LDA gives intermetallic WMoRu5Ir [Amm2, No. 38] a volume of 13.7 Å³/atom.
LDA gives CCu6Te [P-6m2, No. 187] a volume of 13.1 Å³/atom.
PBE gives ordered GaP0.625As0.375 [Pm, No. 6] ((100) in-plane biaxial strain of +1%) a volume of 22.2 Å³/atom.
PBE gives ilmenite-type GeO3Zn a volume of 10.3 Å³/atom.
PBE predicts that ordered Sn0.25Si0.25Ge0.5 [R3m, No. 160] ((0001) in-plane biaxial strain of -3%) has a volume of 24.9 Å³/atom.
vdW-DF-C09 predicts that Ga4Te2SeS [P3m1] has a volume of 26.8 Å³/atom.
r²SCAN predicts that In [R-3m] has a volume of 26.9 Å³/atom. Experiment gives In (I4/mmm) a volume of 26.14 Å³/atom (diffraction).
PET-OMat-S (machine-learned potential) predicts that GaIn2PSb2 [P3m1, No. 156] has a volume of 30.9 Å³/atom.
PBEsol gives C6Si5Sn [P3m1, No. 156] (-1% axial strain in the [1-100] direction) a volume of 11.1 Å³/atom.
LDA gives ScBN2 [Cm] a volume of 12.4 Å³/atom.
r²SCAN predicts that CsCl-type CdLa [Pm-3m, No. 221] has a volume of 30.4 Å³/atom. Measurements on it find a volume of 29.66 Å³/atom (diffraction).
PET-OMat-S (machine-learned potential) predicts that iron copper selenide (Fe3Cu3Se4) [Cm, No. 8] has a volume of 17.9 Å³/atom.